Q: What does DFT (r2SCAN) give for tetragonal SnAuNi [I4/mmm] ([100] axis strained uniaxially by -1.5%)?
A: The c-axis length is 12.61 Å, the ρ is 12.06 g/cm^3, the mean nearest-neighbor separation is 2.669 Å, the smallest first-neighbour distance of nickel is 2.646 Å, the maximum distance from Ni to its first-shell neighbors is 2.860 Å and the avg. transverse strain ε<sub>T</sub> is 0.530 %.

Q: What does r2SCAN+D3(BJ) give for Ca3SrNb2O9 [P-3m1] (remark: doubtful)?
A: The directional harmonic mean hole mass ⟨1/m<sub>h</sub>*⟩⁻¹ is 1.872 mₑ.

Task: estimate the DFT (PBEsol) result for Mo2SiGe3 [Cm].
Answer: mean atomic volume 14.4 Å³/atom

Q: What does AM05 give for HfPdGe [F-43m] (remark: without LO-TO splitting)?
A: The highest optical phonon frequency at Γ is 207 cm-1.

Task: estimate the DFT (PBEsol) result for rhombohedral Bi<sub>2</sub>LaNaO<sub>6</sub> [R3] (remark: doubtful).
Answer: ε<sub>∞</sub> (isotropic average) 8.290 and zero-frequency electronic refractive index (directional average) 2.879

Task: estimate the TASK result for Al2Si2O7 [C2/m].
Answer: effective mass of electrons 0.45 mₑ

Task: estimate the hybrid DFT (HSE06) result for rhombohedral Ti<sub>3</sub>Si<sub>4</sub>C<sub>7</sub> [R3m] (-1% (10-10) biaxial strain).
Answer: calculated smallest direct gap 1.935 eV, strain energy 3.230 meV atom⁻¹ and mean in-plane normal stress in the tension-positive convention -4.589 GPa

Q: What does DFT (PBEsol) give for cubic Cu<sub>4</sub>TiLi [F-43m]?
A: The ΔE<sub>f</sub> is 0.00 eV atom⁻¹.

Q: What does DD-RSH-CAM give for orthorhombic Zn<sub>4</sub>SnSe<sub>5</sub> [Imm2]?
A: The calculated band gap is 1.55 eV.

Q: What does HISS give for rhombohedral PtMnF<sub>6</sub> [R-3] ([11-20] axis strained uniaxially by +3%)?
A: The calculated band gap is 4.94 eV.

Q: What does hybrid DFT (HSE06) give for tetragonal Al<sub>4</sub>AsSb<sub>3</sub> [I-42m]?
A: The directional harmonic mean hole mass ⟨1/m<sub>h</sub>*⟩⁻¹ is 0.211 mₑ.

Q: What does DFT (PBEsol) give for BaPbSe2 [R-3m]?
A: The static dielectric constant κ is 28.1.

Q: What does DFT (r2SCAN) give for cubic Ni<sub>4</sub>Lu<sub>3</sub>YSb<sub>4</sub> [P-43m]?
A: The ρ is 9.076 g/cm^3, the mean nearest-neighbor separation is 2.699 Å, the unit cell dimension a is 6.252 Å, the average distance between Y and its 4 nearest neighbours is 2.731 Å and the average distance between Lu and its 4 nearest neighbours is 2.699 Å.

Q: What does PET-MAD-S 1.6 (machine-learned potential) give for PbGeO4 [Pnc2]?
A: The lowest zone-center optical phonon frequency (negative if imaginary) is 98.90 cm-1.

Q: What does DFT (LDA) give for trigonal RuPbTeO<sub>6</sub> [P312]?
A: The calculated band gap is 0.00 eV.

Q: What does HSE06+D3 give for triclinic C<sub>2</sub>INO [P-1] (at the lattice parameters of C<sub>2</sub>BrNO)?
A: The mean nearest-neighbor separation is 1.359 Å and the mean first-shell distance ⟨R⟩ for the I site is 2.096 Å.

Task: estimate the PET-OMat-S (machine-learned potential) result for cubic CoNbSi [F-43m].
Answer: ΔE<sub>f</sub> -0.60 eV atom⁻¹

Task: estimate the PET-MAD-S 1.6 (machine-learned potential) result for orthorhombic CuSrBaAs<sub>2</sub> [Cmc2<sub>1</sub>] (+4.5% [001]/[010] shear strain) (remark: doubtful: it relaxed to a cell whose proportions differ from the given one's by over 8%).
Answer: lowest zone-center optical phonon frequency (negative if imaginary) 52.79 cm-1

Q: What does DFT (LDA) give for tetragonal indium monoxide (InO) [I4/mmm]?
A: The mean atomic volume is 17.8 Å³/atom.

Task: estimate the N12 result for HfTiSi [P4/nmm].
Answer: mean atomic volume 16.6 Å³/atom

Q: What does hybrid DFT (HSE06) give for Cu3Au-type Pt<sub>3</sub>Cr ((110) in-plane biaxial strain of +2.25%, no out-of-plane cell relaxation)?
A: The magnetic moment is 0.70 μB per atom.
In the lab, unstrained Cr0.25Pt0.75 (Pm-3m) shows a saturation moment per atom of 0.63 μB (spontaneous magnetization).

Q: What does DFT (r2SCAN) give for monoclinic TlNaS<sub>5</sub> [Cm]?
A: The lowest zone-center optical phonon frequency (negative if imaginary) is 41.95 cm-1, the ε<sub>∞</sub> (isotropic average) is 5.144 and the zero-frequency electronic refractive index (directional average) is 2.268.

Q: What does rMS-RPBEl give for HfZnIn2 [P4/mmm]?
A: The mean atomic volume is 19.8 Å³/atom.

Q: What does DFT (r2SCAN) give for trigonal PdPt<sub>3</sub>Y<sub>2</sub>Si<sub>2</sub> [P3m1] (at the lattice parameters of Y<sub>2</sub>Pt<sub>3</sub>PdGa<sub>2</sub>)?
A: The mean nearest-neighbor separation is 2.689 Å and the average Si-site bond length (6 nearest neighbors) is 2.606 Å.